Calculated properties

Bi1 Na2 O4 Y1 (space group No. 10), at 7.5 GPa by GW (G0W0 from LDA) => calculated E_g^dir 3.839 eV
Cu1 O2 Rh1 (space group No. 194) by DFT (PBEsol) => V/N 11.5 Å3/atom [measured: Cu1 O2 Rh1 (R-3m): volume = 11.71 Å³/atom (diffraction)]
Ag2 Cs1 Rb3 Te4 Tl2 (space group No. 6), on the lattice of CsRb3Tl2In2Te4 by DFT (PBEsol) => frequency of the lowest Γ-point optical mode (negative values denote imaginary frequencies) 13.98 cm⁻¹
Au1 Ca2 Cu1 N1 (space group No. 123) by hybrid DFT (HSE06) => frequency of the lowest Γ-point optical mode (negative values denote imaginary frequencies) 59.18 cm⁻¹
Al2 S1 Se1 (space group No. 8) by rev-vdW-DF2 => V/N 24.1 Å3/atom
Al1 C1 Sc2 Ti1 (space group No. 123) by MACE-MPA-0 (machine-learned potential) (remark: without LO-TO splitting) => top zone-centre optical mode 435 cm⁻¹
Nb2Au (space group P-1) by OFR2 => electronic density of states near the Fermi level (within about 0.4 eV) 0.905 states/eV per atom
Ca2 P2 Sr1 (space group No. 164) by MS2 => calculated E_g^dir 2.289 eV
YZnNiGe2 (space group F222) by r2SCAN+rVV10 => electronic density of states near the Fermi level (within about 0.4 eV) 0.228 states/eV per atom
Cd1 Mg3 S1 Se2 Te1 (space group No. 38) by DFT (PBEsol) => calculated E_g^dir 1.177 eV
Cd1 S3 Si1 (space group No. 148) by PET-OMat-S+D3(BJ) (machine-learned potential) (remark: without LO-TO splitting) => top zone-centre optical mode 452 cm⁻¹
B4 V3 (space group No. 71), +1% uniaxial strain along [100] by DFT (PBEsol) => frequency of the lowest Γ-point optical mode (negative values denote imaginary frequencies) 251.8 cm⁻¹